Simulation summary

Compound & Symmetry & System & Functional & Result & expt. \\
\hline
orthorhombic Ba2Sr2Se3Te & Pmmm, #47 & -1% isotropic strain within the (001) plane & PBEsol & hole eff. mass (directional harmonic avg.) 0.376 m_e; strain-induced change in total energy 1.965 meV/atom; mean in-plane normal stress in the tension-positive convention -0.801 GPa & - \\
rhombohedral mercury(II) chloride (HgCl2) & R-3m, #166 & - & optB88-vdW & atomic volume 26 Å3/atom & HgCl2 (Pnma): volume 27.37 Å³/atom (diffraction) \\
monoclinic PdSnSe4 & C2/m, #12 & starting from the P-1 structure & SCAN+rVV10 & total energy with respect to the C2/m structure 0.01 meV/atom & - \\
MgHgPt3Si & R3m & on the lattice of MgZnPt3Si & optB86b-vdW & calculated VBM–CBM gap 0.0 eV & - \\